DFT results

Task: estimate the DFT-PBE result for substitutional antimony on the sulfur site (next to 3 Hg and 1 Zn) in HgZn₅S₃Se₃ (P3m1) (1 in 9).
Answer: energy of substitution 1.85 eV

Q: What does MACE-MPA-0 (machine-learned potential) give for ordered NiSi₀.₅Ge₀.₅ (Pmc2₁)?
A: The arithmetic mean of the Voigt and Reuss shear moduli is 66.92 GPa and the aggregate Young's modulus Y (VRH) is 174.5 GPa.

Q: What does DFT-PBEsol give for substitutional indium on the copper site (7-fold site) in Cu₃Se₂ (Cm) (1 in 18)?
A: The near-Fermi-level density of states (DOS, window half-width ≈ 0.4 eV) is 0.501 states/eV per atom.

Task: estimate the DFT-PBE result for substitutional boron (site 3 of 3) in open-framework Si (Si24) (1 in 36).
Answer: theoretical E_LUMO − E_HOMO 0.000 eV

Q: What does DFT-PBE give for the (100) facet of matlockite (PbFCl) (4.0 Å film)?
A: The theoretical minimum direct band gap is 3.776 eV.
Experiment gives bulk PbFCl (P4/nmm) an optical gap of 4.59 eV (single crystal, transmission edge).

Q: What does BLYP give for a free-standing 2D crystal of GeBiSbTe₄ (remark: doubtful)?
A: The electron affinity is 3.86 eV.

Task: estimate the DFT-PBEsol result for the (11-20) surface of TiSiC2 (P3m1) (4.9 Å film).
Answer: electron affinity 3.87 eV

Task: estimate the DFT-PBE result for Y₂BiSbO₇ (Imma).
Answer: mean atomic volume 14.1 Å³ per atom

Task: estimate the DFT-PBE result for the (010) facet of ordered NbAs₀.₅P₀.₅ (Imm2) (5.2 Å film).
Answer: near-Fermi-level density of states (DOS, window half-width ≈ 0.2 eV) 0.940 states/eV per atom

Task: estimate the MACE-MPA-0 (machine-learned potential) result for NaLiSe (F4̄3m).
Answer: mixing energy relative to Li₂Se and Na₂Se in the Fm3̄m structure 57.60 meV atom⁻¹

Q: What does SevenNet-l3i5+D3(BJ) (machine-learned potential) give for substitutional phosphorus on the sulfur site in molybdenite (MoS₂) (P6₃/mmc) (under +0.75% of biaxial strain in the (0001) plane, 1 in 16)?
A: The energy of substitution is 1.06 eV.

Q: What does DFT-PBE give for the (110) facet of CaF2-type NiSi₂ (7.7 Å film)?
A: The work function Φ is 4.61 eV.
Experimentally, NiSi2 (Fm-3m) has a work function of 5.03 eV.

Q: What does HSEsol give for In₂AlAs₃ (I4̄m2)?
A: The theoretical minimum direct band gap is 0.984 eV.

Q: What does DFT-PBEsol give for substitutional mercury on the gallium site in ordered In₀.₅Ga₀.₅Sb (P3m1) (1 in 9)?
A: The theoretical E_LUMO − E_HOMO is 0.000 eV.

Task: estimate the PBE+D3(BJ) result for a free-standing 2D crystal of Hf₃S₄Se₂ (Cm) (2 layers) (remark: doubtful).
Answer: average electron effective mass 0.40 m_e

Q: What does HSE06@PBE give for S substituting for Se (site 3 of 3) in Cd2SeTe (P3m1) (1 in 9)?
A: The theoretical largest energy gap near the Fermi level is 0.779 eV and the theoretical E_LUMO − E_HOMO is 0.779 eV.

Task: estimate the DFT-PBE result for delta-MoN (P6₃mc).
Answer: near-Fermi-level density of states (DOS, window half-width ≈ 0.4 eV) 0.387 states/eV per atom

Task: estimate the LDA+SOC result for the (110) facet of CsCl-type CsBr (12.0 Å film).
Answer: ionization energy 5.33 eV
In experiments on CsBr (Pm-3m), the ionisation energy is 7.29 eV (photoelectric threshold).

Task: estimate the rSCAN result for PtPd₂ (P3̄m1) (remark: doubtful).
Answer: near-Fermi-level density of states (DOS, window half-width ≈ 0.4 eV) 1.479 states/eV per atom

Q: What does DFT-r2SCAN give for substitutional barium on the lanthanum site in LaBC (I4mm) (1 in 8)?
A: The energy of substitution is 2.14 eV.

Q: What does HSE06@PBE give for the (001) surface of tetragonal BaO2 (I4/mmm) (16.9 Å film)?
A: The theoretical minimum direct band gap is 4.021 eV.

Task: estimate the DFT-r2SCAN result for neutral selenium on the sulfur site (next to 2 Hf and 1 Sn) in a sheet of Hf₃SnSe₂S₆ (36-atom cell, from the pure elements).
Answer: formation energy 0.32 eV

Task: estimate the DFT-PBE result for RbAlGeO4 (P63).
Answer: lattice parameter a 5.413 Å, cell parameter along the c axis 9.182 Å, density 3.550 g/cc, mean distance to the closest neighbouring atom 1.950 Å and mean separation ⟨d⟩ between rubidium and its 9 closest neighbors 3.108 Å

Task: estimate the PET-OMat-S (machine-learned potential) result for substitutional tin on the molybdenum site in CrMoN₂ (P6₃/mmc) (1 in 8).
Answer: energy of substitution 4.51 eV